{"compound": "AgTiGe", "system": "(10-10) thin film, ~12 Å thick, indexed on the ordered crystal's axes, outermost Ag replaced by Tl", "method": "DFT-PBE", "workfunction [eV]": 3.54}
{"compound": "CaMgH4", "space_group": "P21/m", "system": "(100) surface, 11.5 Å film", "method": "DFT (LDA)", "ionization potential (IP) [eV]": 5.39}
{"compound": "PbSnSTe(11-20)", "space_group": "R3m, rhombohedral", "system": "8.8 Å slab", "method": "HSE06@PBE", "electron affinity [eV]": 3.44}
{"compound": "ZrMoN2", "space_group": "P-6m2", "system": "neutral H interstitial, 32-atom cell", "method": "DFT-PBE", "DOS within ~0.4 eV of E_F [states/eV per atom]": 0.422}
{"compound": "CaLaAlO4", "space_group": "I4mm", "system": "(100) surface, 5.6 Å film", "method": "HSE06@PBE", "electron affinity [eV]": 1.63}
{"compound": "GeBi2Te4", "space_group": "R3m, rhombohedral", "system": "atomically thin sheet, 1L nanosheet", "method": "DFT-PBE", "remark": "doubtful", "ionization potential (IP) [eV]": 4.66}
{"compound": "Ti4TaMo2Al9", "space_group": "Pmmm, orthorhombic", "method": "DFT (LDA)", "atomic volume [Å³ per atom]": 15.1}
{"compound": "ullmannite nickel antimony sulfide(001)", "system": "11.7 Å slab", "method": "DFT-r2SCAN", "⟨d_NN⟩ [angstrom]": 2.382, "slab thickness between the outermost nuclei [angstrom]": 10.54, "minimum nearest-neighbour distance [angstrom]": 2.280}
{"compound": "SrCd2P2(0001)", "space_group": "P-3m1, trigonal", "system": "14.6 Å slab", "method": "PW91", "calculated band gap [eV]": 0.78, "experiment": "SrCd2P2 (P-3m1): band gap 1.29 eV (a direct gap, at 298 K, by photoluminescence, on a powder)"}
{"compound": "Ti2TaPd3Si2Ge", "space_group": "Pm", "method": "DFT-PBE", "remark": "doubtful: it includes the strain energy of another functional's geometry", "formation energy [eV per atom]": -0.68}
{"compound": "AgCrSeTe", "space_group": "R3m, rhombohedral", "method": "PET-OMat-S (machine-learned potential)", "lowest optical-branch frequency at the BZ center (negative for an imaginary mode) [cm⁻¹]": 23.21}
{"compound": "Be4ReGa", "space_group": "F-43m", "system": "Al substituting for Ga, 1 in 4", "method": "DFT-PBEsol", "unit-cell edge length a [angstrom]": 6.167, "average distance from the dopant site to its 16 nearest neighbors [angstrom]": 2.584, "ΔV_atom/V_atom [%]": -0.126}
{"compound": "CdBe3SSe3", "space_group": "R3m", "system": "Sb substituting for S, 1 in 4", "method": "DFT-PBEsol", "unit-cell edge length a [angstrom]": 7.598, "c lattice constant [angstrom]": 9.227, "average distance from the dopant site to its 3 nearest neighbors [angstrom]": 2.409, "ΔV_atom/V_atom [%]": 2.521}
{"compound": "C54 TiSi2", "space_group": "Fddd", "system": "(001) surface, 8.6 Å film", "method": "DFT-PBE", "DOS within ~0.2 eV of E_F [states/eV per atom]": 0.771}
{"compound": "HfTiCSi(100)", "space_group": "Pmn21, orthorhombic", "system": "9.1 Å slab", "method": "DFT-PBE", "calculated band gap [eV]": 0.00}
{"compound": "CoPd(001)", "space_group": "C2/m, monoclinic", "system": "13.1 Å slab", "method": "MEAM (force field)", "surface energy σ [J/m2]": 2.03}
{"compound": "CoAgAl2", "space_group": "P4/mmm, tetragonal", "method": "DFT (LDA)", "DOS within ~0.2 eV of E_F [states/eV per atom]": 0.453, "average Fermi velocity [10⁵ m/s]": 5.018, "spin polarisation in the vicinity of the Fermi level [%]": -4.29, "maximum site-projected spin moment [μB]": 0.405}
{"compound": "PdTiMoSe6", "space_group": "Cm, monoclinic", "method": "PBE+D3(BJ)", "atomic volume [Å³ per atom]": 20.1}
{"compound": "hafnia (HfO2)", "space_group": "P42/nmc, tetragonal", "system": "(100) surface, 3.6 Å slab", "method": "HSE03", "electron affinity [eV]": 1.70, "experiment": "HfO2 (phase not stated): electron affinity 2.7 eV"}
{"compound": "ordered AlTe0.25Se0.25S0.5", "space_group": "P3m1, trigonal", "system": "Si_Al (site 3 of 4), 1 of 16 replaced", "method": "DFT (LDA)", "energy of substitution [eV]": 1.92}
{"compound": "LiCuS", "space_group": "P42/mmc", "system": "(101) surface, 6.4 Å film", "method": "DFT-PBEsol", "calculated band gap [eV]": 0.88, "experiment": "LiCuS (phase not stated): optical gap 2.0 eV (indirect transition assumed, sputtered film, optical transmission and reflection)"}
{"compound": "HgZn3S4", "space_group": "Cm", "method": "PET-OMat-S (machine-learned potential)", "atomic volume [Å³ per atom]": 21.8}
{"compound": "Cs2PtI6", "space_group": "Fm-3m", "method": "DFT-PBEsol", "Hill shear modulus [GPa]": 6.00, "isotropic Young's modulus in the Voigt–Reuss–Hill (VRH) scheme [GPa]": 15.22, "C11 [GPa]": 16.26, "C12 [GPa]": 8.32, "C44 [GPa]": 7.91, "ν (Hill average)": 0.269}
{"compound": "beta-Ge3N4", "space_group": "P63/m", "system": "(0001) surface, 6.2 Å film", "method": "DFT-PBEsol", "⟨d_NN⟩ [angstrom]": 1.799, "slab thickness between the outermost nuclei [angstrom]": 5.308, "minimum nearest-neighbour distance [angstrom]": 1.751}
{"compound": "Cd2MgZnTe4", "space_group": "P-42m", "method": "PET-OMAD-S+D3(BJ) (machine-learned potential)", "ΔE_mix vs. P-4m2 CdZnTe2 and P-4m2 CdMgTe2 [meV per atom]": 2.924}
{"compound": "KScO2", "space_group": "R-3m", "method": "DFT-PBEsol", "unit-cell edge length a [angstrom]": 3.206, "c lattice constant [angstrom]": 18.20, "ρ_calc [g/cm3]": 3.568, "⟨d_NN⟩ [angstrom]": 2.281, "minimum nearest-neighbour distance [angstrom]": 2.145, "experiment": "a = 3.22, c = 18.3 Å (α-NaFeO2 type, powder), density 3.46 g/cm³ (α-NaFeO2 type, powder)"}
{"compound": "boron nitride (BN)", "space_group": "F-43m, cubic", "system": "(110) surface, 12.8 Å slab", "method": "DFT-r2SCAN", "remark": "doubtful: it includes the strain energy of another functional's geometry", "surface energy σ [J/m2]": 2.95}
{"compound": "lautite (CuAsS)", "system": "Vac_S (q = 0), vs. pure elements, 24 atoms/cell", "method": "DFT-r2SCAN", "defect formation enthalpy ΔH_f [eV]": 2.02}
{"compound": "α-PbO2-type germania(001)", "space_group": "Pbcn, orthorhombic", "system": "7.2 Å slab", "method": "SevenNet-0 (machine-learned potential)", "surface energy σ [J/m2]": 1.08}
{"compound": "Sn2GePb(11-20)", "space_group": "P3m1, trigonal", "system": "6.7 Å slab", "method": "DFT (LDA)", "DOS within ~0.2 eV of E_F [states/eV per atom]": 0.552}
{"compound": "TaNbAsP", "space_group": "Imm2", "system": "(010) surface, 3.4 Å film", "method": "DFT-PBE", "ionization potential (IP) [eV]": 4.85}
{"compound": "ZrSn2GeO8", "space_group": "I-4, tetragonal", "system": "Vac_Sn (q = 0) (4-fold site), simulation box of 24 atoms", "method": "DFT (LDA)", "total spin moment m_s of the cell [μB]": 4, "maximum site-projected spin moment [μB]": 0.716}